Simulation summary

fluorite-type lutetium dihydride(110) slab (Fm3̄m, no. 225), 7.1 Å thick | PBE | computed energy gap 0.00 eV; vs experiment: bulk LuH2 (Fm-3m): band gap = 0 eV (a metal, no gap)
Zn₃HgTe₄ (zinc mercury telluride) (P4̄3m, no. 215) | HSE06 | computed energy gap 1.56 eV
GaAlNAs (P3m1), (11-20) surface, 7.2 Å film | r2SCAN | computed energy gap 0.75 eV
ZrTaN₂ (zirconium tantalum nitride) (C2/m, no. 12), (010) facet, 6.1 Å thick | LDA | computed energy gap 0.00 eV
MgO (magnesium oxide) (Fm3̄m, no. 225), (110) facet, 9.0 Å thick | PBE | computed energy gap 2.03 eV; vs experiment: bulk MgO (Fm-3m): band gap = 7.77 eV
C3 Hf4 N1(112̄0) slab (R3̄m, no. 166), 8.2 Å thick | PBEsol | computed energy gap 0.00 eV
O6 Si1 Sn1 Zn2 (Cm, no. 8) | HSE06 | computed energy gap 3.56 eV
Ge1 Si1(112̄0) slab (R3̄m, no. 166), 7.9 Å slab, dangling bonds saturated with H | GLLB-SC | computed energy gap 1.75 eV; vs experiment: Si0.5Ge0.5 (alloy, amorphous): optical gap = 1.45 eV (film, hydrogenated a-Si,Ge:H, about 50 at.% Ge, glow discharge, Tauc plot)